DFT results

When Nb7Ir in No. 139 (constrained to the V7Ir lattice) is calculated with r2SCAN, the density of states within about 0.2 eV of the Fermi level is 0.548 states/eV per atom. Experiment gives unstrained La2O3 (P-3m1) a band gap of 5.5 eV (optical edge). When hexagonal La2O3 (shear strain of +3.6% between the [0001] and [11-20] directions) is calculated with evGW0@r2SCAN, the theoretical band gap is 5.70 eV. We ran SOGGA11 on Hf4NbVC6 in C2/m and found that its density of states within about 0.4 eV of the Fermi level is 0.306 states/eV per atom. When CaNi2P2 in No. 139 is calculated with PBEsol, the volume is 13.8 Å³/atom.